Computed values

crystal & symmetry & system & functional & remark & result & experiment \\
\hline
CdAl4O7 & C2/c & - & DFT-r2SCAN & - & ε$_s$ 9.5 & - \\
V3Cr2B6 & Cmmm & (101) surface, no spin & DFT-r2SCAN & - & electron work function 4.81 eV & - \\
Bi$_4$Sb$_3$Te & No. 160 & - & r2SCAN+rVV10 & - & formation enthalpy -0.01 eV/atom & - \\
Ag$_3$K$_2$RbAs$_2$(0001) surface & No. 166 & - & r2SCAN+rVV10 & may be polar & E$_{surf}$ 0.53 J/m² & - \\
NiLaSi$_2$(110) surface & No. 63 & nonmagnetic calculation & DFT-PBEsol & - & E$_{surf}$ 1.48 J/m² & - \\
AlGaMgSe$_4$ & No. 82 & temperature: 300 & Boltzmann equation in PET-MAD, on a structure that the potential relaxed and DFT didn't & - & average κ$_L$ at 300 K (MLIP, BTE) 8.44 W/mK; highest principal lattice thermal conductivity at 300 K from the Peierls–Boltzmann equation with a machine-learned force field 10.17 W/mK; lattice thermal conductivity along the least conductive direction at 300 K (BTE, machine-learned potential) 7.57 W/mK; max/min LTC anisotropy at 300 K (MLIP-BTE) 1.34; mean phonon thermal conductivity κ$_{ph}$ at 300 K for isotopically pure material (Boltzmann transport, machine-learned force field) 8.73 W/mK; MLIP-predicted mean relative line width of the phonon modes at 300 K from the Peierls-Boltzmann equation 0.80 % & - \\
ErO(NO3) & Aem2 & - & DFT-r2SCAN & - & atomic volume 12.5 Å^3/atom & - \\
RhRbP & No. 129 & - & r2SCAN with the coupling to phonons & - & Sommerfeld coefficient γ (r2SCAN, SOC-corrected where applicable) 4.31 mJ/(mol K²) & - \\
Nb$_2$Zr$_3$Ge$_3$(10$\bar{1}$1) surface & No. 193 & - & DFT-r2SCAN & - & E$_{surf}$ 2.11 J/m² & - \\
Zr$_4$SrTe$_8$ & No. 12 & - & DFT-PBEsol & - & shear modulus G 15 GPa; Young modulus 39 GPa & - \\
MoNa$_3$N$_3$ & No. 9 & - & r2SCAN, of the electrons alone, at long wavelengths & - & optical anisotropy Δn 0.300; real part of the refractive index 2.144 & - \\
cubic BAs & F-43m & - & DFT-HSE06 & - & calculated direct band gap 4.11 eV; calculated electronic band gap E$_g$ with SOC included 1.76 eV & smallest direct gap = 4.12 eV (zinc blende, 300 K, spectroscopic ellipsometry), band gap = 1.82 eV (zincblende) \\
L12 Ni$_3$Ge & No. 221 & start: PBEsol & G0W0 from PBEsol & - & τ$_e$ at 2 eV (G₀W₀, PBEsol starting point) 7.5 fs; hot-electron inelastic scattering length at 2 eV by G0W0 starting from PBEsol 6.9 nm; hole lifetime at 2 eV (G0W0 on PBEsol) 2.1 fs; hole IMFP at 2 eV from PBEsol-based G0W0 0.3 nm; hot-electron inelastic scattering length at 5 eV by G0W0 starting from PBEsol 1.83 nm & - \\
Sc$_5$P$_3$ & No. 193 & - & r2SCAN+rVV10 & the magnetic order is undecided & net magnetization 0.00 μB/atom & - \\
Sc2UO6 & P42/mnm & - & DFT-r2SCAN & - & density 6.08 g/cm3; energy relative to the most stable decomposition products -29 meV per atom; cohesive energy (E$_{coh}$) 7.02 eV/atom & - \\
AuLi$_3$S$_2$ & No. 72 & - & DFT-HSE06 & - & calculated band gap 2.80 eV & - \\